{"compound": "GaAl5N6", "space_group": "R3", "method": "SevenNet-l3i5 (machine-learned potential)", "shear modulus (VRH average) [GPa]": 111.2, "Hill-averaged Young's modulus [GPa]": 279.6, "second-order elastic constant C11 [GPa]": 352.0, "second-order elastic constant C12 [GPa]": 132.4, "second-order elastic constant C13 [GPa]": 100.3, "second-order elastic constant C33 [GPa]": 355.6}
{"compound": "ordered Ge1.5Si1.5N4", "space_group": "R3", "method": "GGA-PBEsol", "average electron effective mass [mₑ]": 0.36}
{"compound": "8H-zinc sulfide", "system": "biaxial ε∥ = +0.5%, (10-10) plane", "experiment": "unstrained ZnS (8H, P63mc): a = 3.82, c = 24.96 Å; unstrained ZnS (α, P63mc): density = 3.98 g/cm³ (300 K)", "method": "GGA-PBEsol", "c lattice constant [angstrom]": 24.90, "volumetric mass density [g/cm3]": 4.181, "average nearest-neighbor distance [angstrom]": 2.322, "shortest bond length from S to its first coordination sphere [angstrom]": 2.321, "longest S–X distance (X = first-shell neighbor) [angstrom]": 2.331, "out-of-plane strain ε⊥ for the (10-10) orientation [%]": -0.405}
{"compound": "Ba3In2O6", "space_group": "I4/mmm", "experiment": "band gap = 2.8 eV (tetragonal, powder)", "method": "PBEsol0", "calculated band gap [eV]": 2.95}
{"compound": "Sr2RuPbO6", "space_group": "P4/mmm", "method": "r2SCAN meta-GGA", "remark": "doubtful", "electronic DOS in a window of about ±0.2 eV centered on the Fermi energy [states/eV per atom]": 0.131, "spin polarisation of the electronic states near the Fermi level [%]": -20.68, "highest spin magnetic moment among all atomic sites [μ_B]": 2.128}
{"compound": "CdSnO2", "space_group": "Pm", "method": "PET-OMat-S (machine-learned potential)", "V/N [Å^3/atom]": 17.6}
{"compound": "Fe2CoPdNi4", "space_group": "Pmmm", "system": "uniaxial strain ∥ [010]: -0.75%", "method": "EAM (force field)", "V/N [Å^3/atom]": 11.7}
{"compound": "CdZnSeTe", "space_group": "P3m1", "system": "biaxial ε∥ = +2.25%, (11-20) plane", "method": "PBE+D3(BJ)", "average electron effective mass [mₑ]": 0.07}
{"compound": "CuAu-ordered Ga0.5Al0.5N", "space_group": "P-4m2", "system": "uniaxial ε_[001] = -3%, ε⊥ = 0", "method": "GW (G0W0@PBE)", "calculated band gap [eV]": 4.62}
{"compound": "RhPd", "space_group": "P4/mmm", "system": "uniaxial strain ∥ [110]: -2.4%", "method": "rVV10", "electronic DOS in a window of about ±0.2 eV centered on the Fermi energy [states/eV per atom]": 1.810, "average band velocity magnitude at EF [10⁵ m/s]": 3.460}
{"compound": "ordered NiGe0.25Si0.75", "space_group": "R3", "method": "GGA-PBE", "a-axis lattice constant [angstrom]": 6.434, "c lattice constant [angstrom]": 8.014, "volumetric mass density [g/cm3]": 6.790, "average nearest-neighbor distance [angstrom]": 2.384, "shortest bond length from Ni to its first coordination sphere [angstrom]": 2.363, "longest Ni–X distance (X = first-shell neighbor) [angstrom]": 2.889}
{"compound": "AgPdV2F11", "space_group": "P-1", "method": "r2SCAN meta-GGA", "net spin moment [Bohr magnetons per atom]": 0.27}
{"compound": "ordered Zr0.5Hf0.5O2", "space_group": "I-4m2", "method": "r2SCAN meta-GGA", "average electron effective mass [mₑ]": 0.67}
{"compound": "CsRbFCl", "space_group": "P4mm", "system": "uniaxial ε_[110] = +1.5%, ε⊥ = 0", "method": "DFT-LDA", "calculated band gap [eV]": 4.45}
{"compound": "Mg2PCl", "space_group": "R3m", "method": "GGA-PBE", "second-order elastic constant C33 [GPa]": 23.36, "second-order elastic constant C44 [GPa]": 9.26}
{"compound": "barium calcium tungstate (Ba2CaWO6)", "space_group": "I4/m", "system": "under biaxial strain of -4.5% in the (110) plane, other dimensions fixed", "method": "PET-OMAD-S (machine-learned potential)", "strain energy [meV per atom]": 64.18, "⟨σ∥⟩ (tension positive) [GPa]": -17.82}
{"compound": "manganese selenide (MnSe)", "space_group": "R-3m", "system": "biaxial ε∥ = -2%, (0001) plane", "method": "PBEsol+U", "net spin moment [Bohr magnetons per atom]": 0.00}
{"compound": "Na5Sb5P6H2", "space_group": "Cm", "system": "+4.5% shear deformation between [100] and [010]", "method": "SCAN", "calculated lowest direct bandgap [eV]": 0.841}
{"compound": "TaRuAgAl", "space_group": "F-43m", "method": "r²SCAN+rVV10", "remark": "doubtful: it includes the strain energy of another functional's geometry", "heat of formation [eV/atom]": -0.10}
{"compound": "CoAu2Cu3", "space_group": "P2/m", "system": "+1% biaxial strain in the (001) plane", "method": "GGA-PBE", "longest Cu–X distance (X = first-shell neighbor) [angstrom]": 2.753, "out-of-plane strain ε⊥ for the (001) orientation [%]": -0.778}
{"compound": "zinc metasilicate (ZnSiO3)", "space_group": "R32", "system": "under biaxial strain of +2% in the (0001) plane, other dimensions fixed", "method": "rigid-ion Morse (force field)", "strain energy [meV per atom]": 10.99, "⟨σ∥⟩ (tension positive) [GPa]": 9.277}
{"compound": "Al2PSb", "space_group": "P-4m2", "method": "PBEsol+D3(BJ)", "min. optical phonon freq. at Γ (imag. as negative) [cm⁻¹]": 85.46}
{"compound": "SnTiS4", "space_group": "P-4m2", "method": "DFT-LDA", "electronic DOS in a window of about ±0.2 eV centered on the Fermi energy [states/eV per atom]": 0.109}
{"compound": "ordered HfS0.25Se1.75", "space_group": "Cm", "system": "biaxial ε∥ = +1.2%, (100) plane", "method": "rev-vdW-DF2", "harmonic mean of the directional hole effective masses [mₑ]": 0.430}
{"compound": "Mn4Pd7Ge6", "space_group": "Im-3m", "method": "GGA-PBE", "calculated E_CBM − E_VBM over the mesh k-points only (may exceed the true Eg, taken as 0 if below 0.1 eV) [eV]": 0.00}
{"compound": "PtGeO2", "space_group": "P4mm", "method": "DFT-LDA", "remark": "doubtful", "harmonic mean of the directional hole effective masses [mₑ]": 1.189}
{"compound": "potassium niobate (KNbO3)", "space_group": "Amm2", "system": "+3% shear deformation between [001] and [010]", "method": "GGA-PBE", "calculated band gap [eV]": 2.03}
{"compound": "TaNbCo4", "space_group": "P-6m2", "system": "+2% biaxial strain in the (0001) plane, other dimensions held", "method": "GGA-PBEsol", "electronic DOS in a window of about ±0.4 eV centered on the Fermi energy [states/eV per atom]": 1.465, "spin polarisation of the electronic states near the Fermi level [%]": -8.53, "highest spin magnetic moment among all atomic sites [μ_B]": 0.806, "⟨σ∥⟩ (tension positive) [GPa]": 10.20}
{"compound": "CoAuIn2", "space_group": "Cmmm", "method": "PET-OMat-S (machine-learned potential)", "K0 [GPa]": 86}
{"compound": "Ga4PAsSb2", "space_group": "P1", "system": "P1 ordered phase, 58% dissimilar pairs", "method": "r2SCAN meta-GGA", "remark": "doubtful: it includes the strain energy of another functional's geometry", "energy per atom referenced to the Cm-ordered phase with 46% unlike pairs [meV per atom]": -14.99}
{"compound": "Au2AlGaSe2Te2", "system": "nanosheet", "method": "GGA-PBEsol", "average nearest-neighbor distance [angstrom]": 2.529, "vertical height h between the lowest and highest atoms [angstrom]": 5.296, "a-axis lattice constant [angstrom]": 3.853, "lattice parameter b [angstrom]": 6.834, "average of the 4 shortest interatomic distances from the Au site [angstrom]": 2.663}
{"compound": "ordered Hf0.25Zr0.75O2", "space_group": "P-4m2", "system": "biaxial ε∥ = -1.6%, (001) plane", "method": "GGA-PBEsol", "out-of-plane strain ε⊥ for the (001) orientation [%]": 0.752}